tetragonal Cu2InPd in P4/mmm, no. 123, neutral Cu vacancy, 32-atom supercell
functional: DFT-PBEsol
density of states within about 0.4 eV of the Fermi level: 0.355 states/eV per atom

tetragonal GaHf3Ru2 in P4/mmm, no. 123
functional: DFT-PBEsol
density of states within about 0.4 eV of the Fermi level: 0.605 states/eV per atom
shear modulus (Hill average): 55.04 GPa
Young's modulus (Hill average): 149.1 GPa
elastic constant C11: 259.4 GPa
elastic constant C12: 126.1 GPa
elastic constant C13: 150.2 GPa

monoclinic Pt4SSe6Te in Cm, no. 8, neutral Se vacancy (site 4 of 6), 24-atom supercell
functional: DFT-r2SCAN
density of states within about 0.4 eV of the Fermi level: 0.271 states/eV per atom

InZn3, (001)-oriented film, ~8 Å thick, outermost In replaced by Al
functional: DFT (LDA)
computed band gap: 0.00 eV

monoclinic In4MgMnSSe7 in Cm, no. 8
functional: DFT-HSE06
magnetic moment: 0.36 μB/atom

tetragonal AlIn2Te4 in I-42m, no. 121, (101)-oriented surface, 11.3 Å slab
functional: DFT-PBEsol
electron affinity: 4.63 eV

orthorhombic CuSn2 in Pnma, no. 62, (100)-oriented surface, 5.3 Å slab
functional: SG4
remark: doubtful: it includes the strain energy of another functional's geometry
surface energy: 0.64 J/m2

Nb4V2C3, (10-10) film, about 9 Å thick ({11-20} on the underlying hexagonal axes)
functional: DFT-PBEsol
lattice constant a: 4.810 Å
lattice constant b: 5.258 Å
mean distance to the nearest neighbour: 2.045 Å
height between the outermost atoms: 7.558 Å

Cs3TlGa2O6 in C2/m
functional: DFT-HSE06
shear modulus (Hill average): 29.52 GPa
Young's modulus (Hill average): 80.68 GPa
energy of mixing from CsTlO2 and CsGaO2 in the R-3m structure: 13.50 meV/atom
Poisson's ratio (Hill average): 0.367
longitudinal speed of sound in a polycrystal: 4.358 km/s
transverse speed of sound in a polycrystal: 1.999 km/s

tetragonal Ge2Y3 in P4/mbm, no. 127, (100)-oriented surface, 7.5 Å slab
functional: GAM
work function: 3.05 eV

ilmenite-type calcium metastannate, substitutional Ga on the Sn site, dopant: Ga, 12.5%
functional: rev-vdW-DF2
net spin moment of the cell: 0.999 μB
largest spin moment on one atom: 0.098 μB

cubic CoPtZn2 in Fm-3m, no. 225, substitutional Cu on the Zn site, 1 out of 16
functional: DFT-PBEsol
remark: doubtful
spin polarisation near the Fermi level: -20.87 %
net spin moment of the cell: 1.494 μB
largest spin moment on one atom: 0.272 μB

trigonal Ga3N2P in P3m1, no. 156, neutral Ga vacancy (next to 3 N), 24-atom cell, μi = μi(pure element)
functional: DFT-PBEsol
formation energy: 4.21 eV

MoPt2S5Te in Cm
functional: r2SCAN+rVV10
formation energy: -0.43 eV/atom

cubic Ge3Pu in Pm-3m, no. 221, (111)-oriented surface, 9.7 Å slab
functional: DFT-r2SCAN
remark: not the ground state
computed band gap: 0.00 eV

monoclinic AgAl4Ti3 in P2/m, no. 10
functional: DFT-r2SCAN
formation energy: -0.33 eV/atom

rock-salt baria, substitutional Hf on the Ba site, 1 out of 16
functional: DFT-PBEsol
computed widest gap near the Fermi level: 1.772 eV
computed gap between filled and empty levels: 0.000 eV
measured: undoped BaO (Fm-3m): band gap 4.2 eV (single crystal)

cubic CoHfRhSc in F-43m, no. 216
functional: HISS
computed band gap: 0.00 eV

GeMn2, (10-10)-oriented film, ~14 Å thick, outermost Mn replaced by Ni
functional: DFT-r2SCAN
magnetic moment: 1.96 μB/atom

rhombohedral Ru7Ta6 in R-3m, no. 166, neutral Ru vacancy (6-fold site), 52-atom supercell
functional: DFT-r2SCAN
density of states within about 0.4 eV of the Fermi level: 1.066 states/eV per atom

WC-type ruthenium monoboride, substitutional Pb on the Ru site, 1 out of 18
functional: DFT-HSE06
density of states within about 0.4 eV of the Fermi level: 0.229 states/eV per atom

Ga2SeS in R3m, sheet, 2 layers
functional: MACE-MPA-0+D3(BJ) (machine-learned potential)
cleavage energy: 0.33 J/m2

pyroxene-type iron metagermanate, (110)-oriented surface, 13.0 Å slab
functional: DFT-PBEsol
work function: 4.60 eV

SrZrAs2O8 in C2/m, Si substituting for As, 1 in 6
functional: DFT-HSE06
computed widest gap near the Fermi level: 3.362 eV
computed gap between filled and empty levels: 2.385 eV
net spin moment of the cell: 1 μB
largest spin moment on one atom: 0.725 μB

tetragonal CaPd12Sn3 in P4/mmm, no. 123, substitutional Pb on the Sn site (site 2 of 2), 1 out of 6
functional: MS-PBEl
density of states within about 0.4 eV of the Fermi level: 0.566 states/eV per atom

BeCd2Zn5Te8 in R3m, neutral Te-on-Cd antisite (site 2 of 2), 48-atom cell, from the pure elements
functional: r2SCAN+D3(BJ)
formation energy: 2.84 eV

CoS2 in Pa-3
functional: DFT-PBEsol
volume: 13.1 Å³/atom
measured: volume 14.16 Å³/atom (295 K, diffraction)

orthorhombic CuTi5 in Cmmm, no. 65, (100)-oriented surface, 4.0 Å slab
functional: DFT-r2SCAN
surface energy: 1.74 J/m2

monoclinic Ag3AuMg in C2/c, no. 15, substitutional Cu on the Mg site, 1 out of 6
functional: BEEF-vdW
remark: doubtful: it includes the strain energy of another functional's geometry
substitution energy: 1.14 eV

TaAu4 in I4/mmm, Nb substituting for Ta, 1 in 5
functional: MS1
density of states within about 0.4 eV of the Fermi level: 0.455 states/eV per atom

1T-ZrTe2 in P-3m1, Ca substituting for Zr, 1 in 9
functional: DFT-r2SCAN
remark: doubtful
density of states within about 0.4 eV of the Fermi level: 0.257 states/eV per atom

CaAlSiN3 in P21
functional: r2SCAN+D3(BJ)
formation energy: -1.59 eV/atom